At the PBEsol level, RbNdS2 [R-3m] shows a volume of 28.0 Å³ per atom. Measurements on it find a volume of 29.06 Å³/atom (293 K, diffraction).
According to r2SCAN, orthorhombic AgLaO3 [Ama2] has a theoretical band gap of 1.54 eV.
At the r²SCAN+D3(BJ) level, rhombohedral NbSeSH [R3m] (2 + 2 superlattice) shows a bulk modulus of 57 GPa.
According to rSCAN, monoclinic AlRbAs [C2/m] (remark: doubtful: it includes the strain energy of another functional's geometry) has an energy of formation of -0.56 eV per atom.